Computed values

Calculations on tetragonal Au3TaSe4 (No. 111) with r2SCAN yield a cell volume per atom of 25 Å3/atom.

Calculations on Ba2Zr2S5 (P4/mmm) with SevenNet-0 (machine-learned potential) yield a cell volume per atom of 26 Å3/atom.

Calculations on tetragonal TaW7 (No. 123) (under biaxial strain of -1% in the (100) plane) with N12 yield a cell volume per atom of 16 Å3/atom.

With PBEsol, we obtain for YTiF6 (Fm-3m) (-1% biaxial strain in the (110) plane) a cell volume per atom of 17 Å3/atom.

Calculations on orthorhombic Ca2LiAuIn4 (No. 38) with PET-OMat-S (machine-learned potential) yield a cell volume per atom of 25 Å3/atom.

Calculations on tetragonal Mo2Al3 (No. 139) with rMS-RPBEl yield a cell volume per atom of 15 Å3/atom.

Calculations on La5Si2O12 (C2/m) with r2SCAN+rVV10 yield a cell volume per atom of 14 Å3/atom.

With MACE-MPA-0 (machine-learned potential), we obtain for Mg2GeS4 (P-3m1) a cell volume per atom of 21 Å3/atom.

With r2SCAN+D3(BJ), we obtain for trigonal Al2TeSe (No. 156) a cell volume per atom of 28 Å3/atom.

Calculations on monoclinic BaSr3Au4Si4 (No. 12) with SevenNet-l3i5 (machine-learned potential) yield a cell volume per atom of 26 Å3/atom.

With HSE06, we obtain for Sc8Pt4Cu2ZnCd (P2/m) (-0.8% biaxial strain in the (001) plane) a cell volume per atom of 18 Å3/atom.

With EAM (force field), we obtain for rhombohedral PtCo2CuAl4 (No. 166) a cell volume per atom of 13 Å3/atom.

With r2SCAN, we obtain for monoclinic PtAuAg10 (No. 8) (+1.6% uniaxial deformation along [010]) a cell volume per atom of 17 Å3/atom.

With PET-OMAD-S (machine-learned potential), we obtain for tetragonal SrCu2O2 (No. 141) a cell volume per atom of 14 Å3/atom.

With HSE06, we obtain for rhombohedral YIn3AlN5 (No. 160) a cell volume per atom of 15 Å3/atom.

With r2SCAN, we obtain for orthorhombic Ca8Pd5AuZn2 (No. 42) (Fmm2 configuration, 17% heteroatomic pairs) a cell volume per atom of 24 Å3/atom.

Calculations on monoclinic C18H10I2N2O4 (No. 14) with HSE06+D3(BJ) yield a cell volume per atom of 11 Å3/atom. When it is measured, the volume is 12.44 Å³/atom (293 K, diffraction).

Calculations on monoclinic NbOBrI2 (No. 12) (pressure: 1 GPa) with HSE06+D3 yield a cell volume per atom of 28 Å3/atom.

Calculations on trigonal MoF6 (No. 162) with vdW-DF2 yield a cell volume per atom of 15 Å3/atom. Experimentally, MoF6 (Pnma) has a volume of 14.84 Å³/atom (diffraction).

Calculations on wurtz-stannite MgCu2SiSe4 with HSE06 yield a cell volume per atom of 22 Å3/atom. As measured, it has a volume of 21.98 Å³/atom (293 K, diffraction).

With HSEsol, we obtain for tetragonal WNi5Al4 (No. 123) a cell volume per atom of 12 Å3/atom.

Calculations on orthorhombic CrRu3 (No. 44) with PBEsol yield a cell volume per atom of 13 Å3/atom.

With PBEsol, we obtain for Mg2VTaN4 (P2/m) a cell volume per atom of 10 Å3/atom.

With AM05, we obtain for monoclinic SnGePb4 (No. 8) a cell volume per atom of 38 Å3/atom.